With r²SCAN, we obtain for Sn$_2$Si (space group Imma) (+1% uniaxial strain along [010]) a V/N of 29.8 A^3/atom.
With PET-OMat-S (machine-learned potential), we obtain for NiMn$_2$Fe$_2$ (space group I4mm) (remark: not the ground state) a second-order elastic constant C$_{44}$ of 101.8 GPa.
Calculations on InAlN$_2$ (space group P4/mmm) with SCAN yield an electron effective mass of 0.18 mₑ.
With HSE06+D3(BJ)-ATM, we obtain for RuSc$_2$LaO$_6$ (space group R3) a highest spin magnetic moment among all atomic sites of 0.653 μB.
With PBE, we obtain for GaAgCo (space group P3m1) (spins alternating (10-10) planes) a magnetic moment of 0.00 μB per atom.
Calculations on RuCoNi (space group Cm) (+2.4% biaxial strain in the (100) plane) with revTPSS yield a magnetic moment of 0.70 μB per atom.
With MEAM (force field), we obtain for Ni$_3$CoFe$_2$Mn$_2$ (space group P4mm) a G$_{VRH}$ of 63.53 GPa, an aggregate Young's modulus Y (VRH) of 170.1 GPa, a second-order elastic constant C$_{11}$ of 306.3 GPa, a second-order elastic constant C$_{12}$ of 83.44 GPa, a second-order elastic constant C$_{13}$ of 133.5 GPa and a second-order elastic constant C$_{33}$ of 264.2 GPa.
Calculations on PbMnTi2O6 (space group P4/mmm) with PBE yield a magnetic moment of 0.50 μB per atom.
With r²SCAN, we obtain for GeTiO$_4$ (space group Cmmm) a calculated E$_{gap}$ of 1.72 eV.
Calculations on GaInN$_2$ (space group R3m) with HSE06@PBE yield a calculated direct band gap of 1.174 eV. In the lab, In0.5Ga0.5N (alloy, wurtzite, P63mc) shows a band gap of 1.75 eV (film, 295 K, optical absorption).
Calculations on CuAu-I AlGaAs$_2$ (-1.5% biaxial strain in the (001) plane) with HSE06@PBE yield a calculated E$_{gap}$ of 1.63 eV.
Calculations on TiHfSrBaO$_6$ (space group F$\bar{4}$3m) with PBE yield a minimum optical phonon frequency ω$_{min}$ at the Γ point (imaginary modes negative) of -67.92 cm-1.
Calculations on a nanosheet of MoTe$_2$ (+1% biaxial strain in its plane) with HSE06 yield an ionization energy of 5.28 eV.
With HSE06@PBE, we obtain for InGa2AlO6 (space group R3) a calculated direct band gap of 4.666 eV.
With PBE, we obtain for Ru$_2$CaPbO$_6$ (space group I$\bar{4}$2m) (-1% uniaxial strain along [100]) a DOS within ~0.2 eV of E$_F$ of 0.541 states/eV per atom, an electron spin polarization in an energy window around E$_F$ of -40.61 %, a highest spin magnetic moment among all atomic sites of 0.945 μB, a strain energy per atom of 0.528 meV per atom and a σ (uniaxial, tension positive) of -1.468 GPa.
Calculations on Sn$_2$S$_2$SeTe (space group P3m1) with PBE yield a DOS within ~0.2 eV of E$_F$ of 0.264 states/eV per atom.
Calculations on Ag2MnSi (space group Fm-3m) with revPBE yield a magnetic moment of 1.06 μB per atom.
Calculations on h-BN (+3% biaxial strain in the (0001) plane) with LDA yield a V/N of 9.4 A^3/atom. As measured, unstrained BN (P63/mmc) has a volume of 9.04 Å³/atom (diffraction).
Calculations on GeBi$_2$Sb$_2$Te$_7$ (space group P3m1) with rev-vdW-DF2 (remark: doubtful: the gap is so narrow that the bands may be inverted) yield an electron effective mass of 0.11 mₑ.
With PBE, we obtain for Al4P2AsSb (space group Pm) a minimum optical phonon frequency ω$_{min}$ at the Γ point (imaginary modes negative) of 57.48 cm-1.
Calculations on Hg$_4$Mg$_2$S$_5$Se (space group P3m1) with HSE06@PBE yield a calculated E$_{gap}$ of 0.96 eV.
With PBE, we obtain for Ni$_2$Y$_3$LaSi$_6$ (space group P6/mmm) a magnetic moment of 0.00 μB per atom.
Calculations on Nb$_2$TaN$_3$ (space group C2/m) with PET-OMAD-S (machine-learned potential) yield a V/N of 10.5 A^3/atom.
Calculations on wurtzite SnC with PBE (remark: without LO-TO splitting) yield a maximum zone-center phonon frequency (no LO-TO splitting) of 615 cm-1.